Simulation summary

When unstrained Ti5Te4 (I4/m) is measured, the volume is 21.65 Å³/atom (diffraction). Within PBEsol, Ti₅Te₄ (I4/m) (-2% uniaxial strain along [110]) is found to have a volume per atom of 20.5 Å³ per atom.
Within PBEsol, Co2Ga3 (P-4c2) is found to have a volume per atom of 13.2 Å³ per atom.
Within BLYP, Pb4Zn4Se7Te (P3m1) is found to have a volume per atom of 33.0 Å³ per atom.
C₂H₆Br₅SeTa (Cmc2₁) (at 1 GPa) was studied in r2SCAN+rVV10+SOC, where its volume per atom equals 18.3 Å³ per atom.
Gd2BiO2 (I4/mmm) (+1% biaxial strain in the (001) plane) was studied in r2SCAN, where its volume per atom equals 21.1 Å³ per atom.
TiAu₄ (I4/m) (-3% uniaxial strain along [110]) was studied in EAM (force field), where its volume per atom equals 17.4 Å³ per atom.
NbNiNO (P4/nmm) was studied in HSE06, where its volume per atom equals 9.2 Å³ per atom.
Mo₂Ir₃ (P3m1) (at 12 GPa) was studied in PBEsol, where its volume per atom equals 14.1 Å³ per atom.